Computed values

formula; space group; system; measured; method; remark; result
Sc2F3Br3; -; two-dimensional structure; -; WC; doubtful; EA 3.21 eV
4H-SiC; P63mc; -; band gap 3.2 eV (4H, scanning tunnelling spectroscopy); PBE; -; calculated bandgap energy 2.22 eV
Mg5ZnO6; P2/m, No. 10; Vac_{O}^0 (site 3 of 4), 24-atom host supercell; -; HSE06@PBE; -; "calculated largest gap near E_F 3.191 eV; calculated occupied-unoccupied gap 3.191 eV"
ordered IrSi0.25Ge0.75; R3, No. 146; Ni_{Si}, site fraction 1/4; -; PBEsol; -; density of states within about 0.4 eV of the Fermi energy 0.418 states/eV per atom
CdCl2; R-3m; sheet, 4 layers; -; rev-vdW-DF2; -; valence band maximum below the vacuum level 8.08 eV
Mg2LaTaO6; R-3, No. 148; Y_{La}, site fraction 1/4; -; MACE-MPA-0 (machine-learned potential); -; substitution energy -0.29 eV
ordered Ba0.75Ca0.25TiO3; Im-3m, No. 229; -; -; rigid-ion Morse (force field); -; volume 12.5 A^3/atom
MgSn3O4; -; sheet; -; HSE06@PBE; -; calculated bandgap energy 3.53 eV
alpha-TiNI; Pmmn, No. 59; two-dimensional structure, 2-layer slab; -; LDA; doubtful: the k-mesh, or the interpolation on it, may be too coarse; E_vac − E_F 5.51 eV
beta-Si3N4; P63/m; -; Si3N4 (amorphous): band gap 5.0 eV (stoichiometric); LDA; -; calculated bandgap energy 3.98 eV
CaPd2Ge2; I4/mmm, No. 139; (100)-oriented surface, film 8.7 angstroms in thickness; -; r2SCAN; -; E_vac − E_F 4.10 eV
In; -; (110) thin film, thickness t ≈ 10 Å; -; PBE; -; E_vac − E_F 3.69 eV
VCoSi; F-43m, No. 216; Va_{Co}^0, 24-atom host supercell; -; PBE; doubtful: the moment doesn't fit the electron count, so bands are partly filled on this k-mesh; "total spin magnetic moment of the cell 0.845 μB; maximum site-projected spin moment 0.178 μB"
AgAl; P-6m2, No. 187; -; -; PBE; -; density of states within about 0.4 eV of the Fermi energy 0.267 states/eV per atom
Si4Ge3C; P-43m; neutral C vacancy, 32-atom cell; -; optB88-vdW; -; density of states within about 0.4 eV of the Fermi energy 0.223 states/eV per atom
Bi2Se3; Pnma, No. 62; Bi_{Se}^0 (site 2 of 3), 40-atom host supercell, Bi-rich regime; -; PET-MAD-S 1.6+D3(BJ) (machine-learned potential); -; ΔE_f 1.07 eV
C15 MgZn2; Fd-3m; neutral Mg vacancy, 24-atom cell, Mg-rich; -; rSCAN; doubtful: it includes the strain energy of another functional's geometry; ΔE_f 1.11 eV
TaNbN; P3m1; (11-20) surface, 7.8 Å film; -; PBEsol; -; E_surf 2.97 J m-2
ordered Al0.5In0.25Ga0.25Te0.75Se0.25; Immm, No. 71; (010)-oriented surface, film 11.7 angstroms in thickness; -; r2SCAN; -; E_surf 0.23 J m-2
Ta2O5; Pmmn, No. 59; (010)-oriented surface, film 19.5 angstroms in thickness; bulk Ta2O5 (Amm2): band gap 4.0 eV (powder, diffuse reflectance); PBE; -; calculated smallest valence-to-conduction band gap at the same k-point 2.032 eV
PdNiGeSi; Pmn2_1, No. 31; (100)-oriented surface, film 3.4 angstroms in thickness; -; PBE; -; "mean nearest-neighbor separation 2.274 Å; vertical distance between the film's topmost and bottommost nuclei 2.231 Å; minimum distance between any two atoms 2.194 Å"
In3Al3As2PBi3; Cm; -; -; r2SCAN+rVV10; -; calculated bandgap energy 0.00 eV
BiSbTe3; P2/m; sheet, 1 layer; -; HSE06@PBE; -; valence band maximum below the vacuum level 5.25 eV
InGaSe2; P63mc; -; -; PET-OMAD-S+D3(BJ) (machine-learned potential); -; bulk modulus B_0 35 GPa
HfSn2Te5Se; -; two-dimensional structure; -; PBEsol; -; density of states within about 0.4 eV of the Fermi energy 0.368 states/eV per atom
Be3Y2As4; P-6m2, No. 187; -; -; WC; doubtful; "density of states within about 0.4 eV of the Fermi energy 0.193 states/eV per atom; maximum zone-centre phonon frequency ω_max of the modelled cell 736.5 cm⁻¹"
Y6GaB2Pb; P4/mmm, No. 123; -; -; PET-OMAD-S (machine-learned potential); -; "G_H 44.63 GPa; Young's modulus (Voigt–Reuss–Hill average) 108.0 GPa; stiffness matrix element C11 129.2 GPa; stiffness matrix element C12 28.13 GPa; stiffness matrix element C13 28.19 GPa; stiffness matrix element C33 129.9 GPa"
CoAl5; P2/m, No. 10; -; -; PBEsol; -; volume 14.4 A^3/atom
ordered LuSe0.25S0.75; Pm-3m, No. 221; -; -; PET-OMAD-S (machine-learned potential); -; ΔE_f -1.70 eV/atom
δ3-MoN; -; Vac_{Mo}^0 (site 2 of 2), 32-atom host supercell; -; PBEsol; -; "average outward breathing displacement of the defect's nearest neighbours -0.001 Å; largest host-atom relaxation distance 0.121 Å"
FeB-type MnB; Pnma; (001) surface, 8.1 Å film; -; vdW-DF-C09; -; "density of states within about 0.2 eV of the Fermi energy 0.694 states/eV per atom; spin polarization near E_F 31.61 %; maximum site-projected spin moment 2.232 μB"
W4S5Se3; Pm; In substituting for W (site 3 of 4), 12.5% In; -; PBE0; -; "total spin magnetic moment of the cell 1 μB; maximum site-projected spin moment 0.208 μB"